First-principles data

Calculations on La3YSc4S12 (space group Pm, #6) with optB88-vdW (remark: doubtful: it includes the strain energy of another functional's geometry) yield a formation energy from the elements of -2.33 eV/atom.

Calculations on YScRuAg (space group P4mm, #99) with vdW-DF2 yield a density of states within about 0.2 eV of the Fermi energy of 0.656 states/eV per atom and an average electron speed at the Fermi level of 4.057 10⁵ m/s.

Calculations on Hf3Zn (space group P4/mmm, #123) with HSE06 hybrid DFT yield a volume per atom of 20.6 Å3/atom.

Calculations on Zn7S2Se3Te2 (space group R3m, #160) with PET-MAD-S 1.6+D3(BJ) (machine-learned potential) (remark: without LO-TO splitting) yield a highest-frequency Γ mode without LO–TO splitting of 328 cm-1.

Calculations on AlB2-type BaGa2 (space group P6/mmm, #191) with GAM yield a lowest zone-centre optic mode frequency (negative when imaginary) of 69.34 cm-1.

With DFT (PBEsol), we obtain for Ta2WB2 (space group P4/mbm) (remark: without LO-TO splitting) a highest-frequency Γ mode without LO–TO splitting of 610 cm-1.

With DD-r2SCANH, we obtain for LiO (space group C2/m, #12) (under 3 GPa pressure) a theoretical band gap of 7.17 eV. Measurements on LiO (P63/mmc) at ambient pressure find an optical gap of 3.0 eV (powder, 295 K, UV/Vis diffuse reflectance).

With DFT (PBEsol), we obtain for Mg2AgZn3 (space group R-3m, #166) (remark: without LO-TO splitting) a highest-frequency Γ mode without LO–TO splitting of 279 cm-1.

Calculations on K2CaZrS4 (space group P2/m, #10) with Hartree-Fock yield a volume per atom of 27.1 Å3/atom.

Calculations on Ta3MoGe2C2 (space group P3m1, #156) with HSE06 hybrid DFT yield a density of states within about 0.2 eV of the Fermi energy of 0.293 states/eV per atom.

Calculations on AlB2-type ZrB2 (space group P6/mmm, #191) (+1.5% [0001]/[1-100] shear strain) with optB86b-vdW yield a density of states within about 0.2 eV of the Fermi energy of 0.110 states/eV per atom, a strain-induced change in total energy of 1.811 meV atom⁻¹ and a shear stress of 3.800 GPa.

Calculations on ordered AlAs0.5Sb0.5 (space group P3m1, #156) (under 1 GPa pressure) with PET-OMAD-S (machine-learned potential) yield a volume per atom of 25.5 Å3/atom.

With r2SCAN+rVV10, we obtain for MoVSe4 (space group P-6m2) (on the lattice of MoVS4) a density of states within about 0.2 eV of the Fermi energy of 0.123 states/eV per atom, a spin polarization ratio near the Fermi energy of -38.03 % and a maximum spin magnetic moment on a single atom of 0.948 Bohr magnetons.

Calculations on SrPd2Pt2Ag (space group Imm2, #44) with DFT (PBEsol) yield a volume per atom of 18.0 Å3/atom.

Calculations on YSi2TaSe8 (space group I-4m2, #119) with r2SCAN+D3(BJ) (remark: without LO-TO splitting) yield a highest-frequency Γ mode without LO–TO splitting of 501 cm-1.

Calculations on Cu4Ni2Sn3Sb3 (space group R32, #155) with r2SCAN meta-GGA (remark: without LO-TO splitting) yield a highest-frequency Γ mode without LO–TO splitting of 241 cm-1.

With r2SCAN meta-GGA, we obtain for ZrSi3C4 (space group P-4m2, #115) (remark: without LO-TO splitting) a highest-frequency Γ mode without LO–TO splitting of 851 cm-1.

With DFT (PBEsol), we obtain for ordered VTa0.5Nb0.5N2 (space group P3m1, #156) a lowest zone-centre optic mode frequency (negative when imaginary) of 58.04 cm-1.

With SG4, we obtain for Zr3TaN (space group Pm-3m, #221) a volume per atom of 17.7 Å3/atom.

With r2SCAN meta-GGA, we obtain for Li3CeBi2 (space group P-3m1, #164) (biaxially strained by -1.5% in the (10-10) plane) a magnetic moment of 0.17 μB/atom.

With PET-OMat-S (machine-learned potential), we obtain for La4SnGe3 (space group Cm) (-2% biaxial strain in the (010) plane) a strain-induced change in total energy of 8.143 meV atom⁻¹ and an avg. in-plane stress (+ = tension) of -2.191 GPa.

Calculations on 8H-ZnS (space group P6_3mc, #186) (under 6 GPa pressure) with Stillinger-Weber (force field) yield a volume per atom of 18.8 Å3/atom. In experiments on ZnS (8-layer polytype, P63mc) at ambient pressure, the volume is 19.71 Å³/atom (diffraction).

With r2SCAN+SOC, we obtain for Ga6N2P2SbAs (space group P1, #1) a density of states within about 0.4 eV of the Fermi energy of 0.042 states/eV per atom.

Calculations on LaNi2Al3 (space group P6/mmm) with r2SCAN meta-GGA yield a volume per atom of 16.8 Å3/atom. Experimentally, LaNi2Al3 (Cmcm) has a volume of 17.06 Å³/atom (diffraction).